crystal  symmetry  system  theory  result  measured
ZrBeSi  P63/mmc  -3% biaxial strain in the (11-20) plane  LDA  min. optical phonon freq. at Γ (imag. as negative) 195.9 cm^-1  -
FePdAgIn  F-43m  -  GGA-PBEsol  min. optical phonon freq. at Γ (imag. as negative) 113.9 cm^-1  -
YHf2Zr  Pmm2, No. 25  -  SevenNet-0 (machine-learned potential)  min. optical phonon freq. at Γ (imag. as negative) 42.83 cm^-1  -
hcp In  P63/mmc  -  r²SCAN  min. optical phonon freq. at Γ (imag. as negative) 20.68 cm^-1  -
Ga3AlO6  R3  -  GGA-PBEsol  min. optical phonon freq. at Γ (imag. as negative) 165.2 cm^-1; average electronic part of the relative permittivity 4.061; mean long-wavelength refractive index 2.015; refractive index difference n_e − n_o -0.027  -
BaTiO3  Amm2, No. 38  biaxially strained by +0.75% in the (010) plane  GGA-PBEsol  min. optical phonon freq. at Γ (imag. as negative) -131.7 cm^-1; average electronic part of the relative permittivity 6.063; mean long-wavelength refractive index 2.462  unstrained BaTiO3 (orthorhombic, Amm2): refractive index = 2.395 (at 589 nm, least principal value); unstrained BaTiO3 (tetragonal perovskite, P4mm): electronic permittivity = 5.3 (single crystal, ellipsometry)
Ti3Fe6Sn2C  P-3m1, No. 164  -  SevenNet-l3i5 (machine-learned potential)  min. optical phonon freq. at Γ (imag. as negative) -321.4 cm^-1  -
trigonal K2GeF6  -  -  GGA-PBEsol  min. optical phonon freq. at Γ (imag. as negative) 75.13 cm^-1; average electronic part of the relative permittivity 2.103; mean long-wavelength refractive index 1.450; refractive index difference n_e − n_o -0.014  refractive index = 1.383 (at 589 nm, middle principal value)
GaB4N3P2  R3m, No. 160  -  PET-OMAD-S (machine-learned potential)  min. optical phonon freq. at Γ (imag. as negative) 114.7 cm^-1  -
2H-SiC  P63mc  +2.4% uniaxial strain along [1-100]  GGA-PBEsol  min. optical phonon freq. at Γ (imag. as negative) 251.5 cm^-1; average electronic part of the relative permittivity 7.207  unstrained SiC (2H, P63mc): electronic permittivity = 6.51 (in the basal plane)
In3BN4  P3m1, No. 156  -  SevenNet-0 (machine-learned potential)  min. optical phonon freq. at Γ (imag. as negative) -177.3 cm^-1  -
BaSrGa4  Pmmm, No. 47  in the unit cell of BaCaGa4  MACE-MPA-0 (machine-learned potential)  min. optical phonon freq. at Γ (imag. as negative) 78.38 cm^-1  -
ZrSiS  P4/nmm, No. 129  biaxially strained by +1.2% in the (001) plane  GGA-PBE  min. optical phonon freq. at Γ (imag. as negative) 122.8 cm^-1  -
HfTi2VSi4  Pmm2  -  PET-OMAD-S (machine-learned potential)  min. optical phonon freq. at Γ (imag. as negative) 71.45 cm^-1  -
sudovikovite (PtSe2)  -  -  rev-vdW-DF2  min. optical phonon freq. at Γ (imag. as negative) 158.6 cm^-1  -
CdSiN2  R3m  -  PBE+D3  min. optical phonon freq. at Γ (imag. as negative) 111.8 cm^-1  -